Simulation summary

[r2SCAN+rVV10] Pnma SrHfO3(010) on top of C2/m AlNbO4(001): interface separation energy = 1.45 J m⁻², smallest cross-interface atomic separation = 1.91 Å, interface dipole = -1.02 eV
[r2SCAN+rVV10] Pm-3m TmTl(110) on top of Fm-3m LiCl(100) (remark: this method failed a lab check: work of separation): interface separation energy = 0.605 J m⁻²
[r²SCAN] N1 Nb1 (P-6m2, #187): volume = 10.8 A^3/atom [experiment: N1 Nb1 (Fm-3m): volume 10.47 Å³/atom (diffraction)]
[r2SCAN+rVV10 with HSE06 band edges] Y2SiO5(001) covered by Mo(110): n-SBH = 2.98 eV
[GGA-PBEsol] C6 Ga6 Lu4 Mo3 Nb5 (110) surface (Cm, #8): specific surface energy = 2.14 J m⁻²
[r2SCAN+rVV10] Fm-3m LiCl(100) on top of Immm Li2PdO2(001): interface separation energy = 0.391 J m⁻², smallest cross-interface atomic separation = 1.92 Å, interface dipole = 0.282 eV
[r2SCAN+rVV10 with HSE06 band edges] P6322 BaAl2O4(0001) covered by F-43m CdTe(110): band offset VBM(CdTe) − VBM(BaAl2O4) = 2.44 eV, band offset CBM(CdTe) − CBM(BaAl2O4) = -1.90 eV
[r2SCAN+rVV10] Cmcm Hf3AlN(001) on Cc Ga2Se3(010): smallest cross-interface atomic separation = 2.62 Å, interface dipole = -0.675 eV
[r2SCAN+rVV10] Fd-3m ZrW2(110) on F-43m ZnSe(110): smallest cross-interface atomic separation = 2.50 Å, interface dipole = -0.0879 eV
[r2SCAN+rVV10] Fm-3m CdF2(111) on top of Pa-3 SrN2O6(111), lattice match 2: interface separation energy = 0.315 J m⁻², smallest cross-interface atomic separation = 2.41 Å, interface dipole = 0.289 eV
[r2SCAN+rVV10] Fm-3m Rh(110) on top of P63/mmc BN(0001): smallest cross-interface atomic separation = 2.29 Å, interface dipole = 0.949 eV
[r2SCAN+rVV10 with HSE06 band edges] Pm-3m PrMg(100)/Fm-3m BaS(100) (remark: this method failed a lab check: a barrier's change between two metals on one substrate; 4f levels left out): n-SBH = 0.147 eV, p-SBH = 2.92 eV